Calculated properties

C40 TaGe2 (0001) (9.0 Å slab) was studied in PET-MAD-S 1.6 (machine-learned potential), where its surface formation energy equals 1.7 J/m².
Within GGA-PBE, Ru2TaTi (No. 225) is found to have an average electron speed at the Fermi level of 3.388 10⁵ m/s.
Within optB88-vdW, the (110) surface of W (Im-3m) (11.3 Å film) is found to have a computed VBM–CBM gap of 0.0 eV. In experiments on bulk W (Im-3m), the band gap is 0 eV (a metal, no gap).
Within LDA, a sheet of Sn4Se5S3 (Cm) (2 layers) (remark: doubtful) is found to have an electron affinity χ of 5.7 eV.
Within rev-vdW-DF2, the neutral point defect Mo_Te in MoWS3Te (No. 156) (24 atoms/cell) is found to have a total magnetization of the cell of 1.998 μB and a max. atomic spin moment m_s of 1.297 μB.
The neutral point defect Ir_Si (6-fold site) in IrTiSi2 (No. 11) (32-atom simulation cell, with respect to the elemental phases) was studied in MACE-MPA-0 (machine-learned potential), where its formation enthalpy equals 0.4 eV.
Within HSE06@PBE, Al2InPAs2 (010) (No. 8) (8.1 Å slab) is found to have an electron affinity χ of 3.8 eV.
Within HSE06, a nanosheet of Sn2MgGeO4 is found to have a computed VBM–CBM gap of 3.4 eV.
Within LDA, Al2CO (010) (No. 46) (7.8 Å slab) is found to have an electron affinity χ of 3.9 eV.
Within r²SCAN, the (100) surface of perovskite NaSbO3 (Pnma) (5.5 Å film) is found to have an ionization energy of 6.4 eV.
Within rigid-ion Morse (force field), A-type Gd2O3 (0001) (11.7 Å slab) is found to have a surface formation energy of 0.6 J/m².
Within HSE06@PBE, a sheet of In3Se2S is found to have a computed VBM–CBM gap of 2.6 eV.
Within HSE06, a nanosheet of α-GeSe (No. 62) (number of layers: 3) is found to have a computed lowest direct band-gap energy E_dir of 1.375 eV. Measurements on GeSe (Pnma) find a smallest direct gap of 1.52 eV (nanostructure, 4 layers, diffuse reflectance).
Within r²SCAN, Bi4S3Te3 (010) (No. 8) (4.2 Å slab) (remark: doubtful: it includes the strain energy of another functional's geometry) is found to have a surface formation energy of 0.2 J/m².
The neutral point defect V_Se in Ga2TeSe (No. 187) (32 atoms/cell) was studied in PBE+D3(BJ), where its mean outward relaxation of the nearest neighbours around the defect equals -0.108 Å and its largest displacement magnitude among host-lattice atoms equals 0.475 Å.
A neutral Nb-on-Na antisite in NaLiTaNbO6 (R3) (40-atom cell) was studied in GGA-PBEsol, where its total magnetization of the cell equals 2 μB.